Computed values

| Crystal | Symmetry | Method | Atomic volume [Å³/atom] | lab value |
|---|---|---|---|---|
| Y$_{2}$NiAuAl$_{6}$ intermetallic | P4mm, No. 99 | r²SCAN | 18.6 | - |
| potassium calcium cadmium antimonide (KCa$_{2}$Cd$_{2}$Sb$_{3}$) | Pnma, No. 62 | r2SCAN+rVV10 | 29.1 | - |
| WRh$_{2}$Ir intermetallic | Amm2, No. 38 | r²SCAN | 14.2 | - |
| dichromium phosphide | Pnma, No. 62 | r²SCAN | 12.8 | Cr2P (Imm2): volume = 12.10 Å³/atom (diffraction) |
| Ta$_{3}$Mo$_{2}$Ir intermetallic | Cmmm, No. 65 | r²SCAN | 16.4 | - |
| calcium titanium tungsten oxide (CaTi$_{2}$WO$_{8}$) | C2/m, No. 12 | r²SCAN | 12.0 | - |
| Y$_{3}$Au$_{4}$Zn$_{7}$ intermetallic | C2/m, No. 12 | r²SCAN | 18.4 | - |
| MgMn3Fe3P4 | P-6m2 | r²SCAN | 12.7 | - |
| Y5Co4Si10 | P4/mbm | r²SCAN | 16.4 | - |
| thallium cerium niobium oxide (TlCeNbO$_{5}$) | C2/c, No. 15 | r²SCAN | 18.3 | - |
| Li$_{2}$WSi$_{2}$O$_{7}$ | P$\bar{1}$, No. 2 | r2SCAN+U | 11.0 | - |
| CrCo$_{2}$Pd$_{9}$ intermetallic | P4/mmm, No. 123 | r²SCAN | 14.4 | - |